Simulation summary

crystal & symmetry & system & experimental value & theory & remark & result \\
\hline
CdI2-type VCl$_{2}$ & - & - & formation enthalpy -452 kJ/mol (298 K) & BEEF-vdW & - & formation energy -1.38 eV per atom \\
Ti3AlC2 & P63/mmc & - & longitudinal speed of sound 8.88 km/s (polycrystal, ultrasonic pulse-echo), transverse speed of sound 5.44 km/s (polycrystal, ultrasonic pulse-echo), Debye temperature 765 K (312 MAX phase, calorimetric) & r2SCAN & - & longitudinal speed of sound 9.08 km/s; transverse speed of sound 5.69 km/s; Debye temperature 799 K \\
haydeeite (Cu$_{3}$Mg(OH)$_{6}$Cl$_{2}$) & - & - & volume 10.88 Å³/atom (293 K, diffraction) & r2SCANh & - & volume 10.8 Å³ per atom \\
HgF$_{2}$ & #225 & - & - & B3LYP & - & calculated least direct gap 3.06 eV \\
CoTiO3 & R-3 & - & electronic permittivity 4.08 (ilmenite, single crystal, along c, 300 K, far-infrared reflectivity fit) & HSE06+D3 & D3 may have made this false & electronic permittivity 5.17 \\
rock-salt SmS & - & 4f electrons in the valence & Debye temperature 247 K (black, single crystal, calorimetric, thermal relaxation calorimetry) & PBE0 & - & Debye temperature 277 K \\
rock-salt EuS & Fm-3m & - & formation enthalpy -443.5 kJ/mol, or -2.298 eV/atom (rock-salt, 298 K) & r2SCAN & - & formation energy -2.46 eV per atom \\
HgCr2Se4 & Fd-3m & - & - & HSE06, corrected for spin-orbit coupling & - & formation energy -0.75 eV per atom \\
monoclinic Cu$_{2}$GeS$_{3}$ & #9 & - & - & optB88-vdW & - & volume 18.9 Å³ per atom \\
EuSe$_{2}$ & #140 & - & - & r2SCAN+D3 & - & volume 25.5 Å³ per atom \\
Yb$_{2}$CdS$_{4}$ & #227 & - & - & revPBE & in its own antiferromagnetic order & magnetic moment 0.00 μB per atom \\
cubic LaH$_{2}$ & - & - & - & r2SCAN & - & cohesive energy 3.61 eV per atom \\
Cr$_{5}$B$_{3}$ & #140 & - & formation enthalpy -248.9 kJ/mol, or -0.3225 eV/atom (tetragonal, 298 K) & r2SCAN+rVV10 & - & formation energy -0.30 eV per atom \\
orthorhombic K$_{3}$SbS$_{4}$ & - & - & highest zone-centre phonon 390 cm⁻¹ (powder, Raman) & PBE0 & without LO-TO splitting & highest zone-center phonon 391 cm⁻¹ \\
NaCrSi$_{2}$O$_{6}$ & #15 & - & - & LAK & - & calculated band gap 3.26 eV \\
γ-Ni$_{31}$Si$_{12}$ & - & - & volume 11.01 Å³/atom (diffraction) & r2SCAN0 & - & volume 10.6 Å³ per atom \\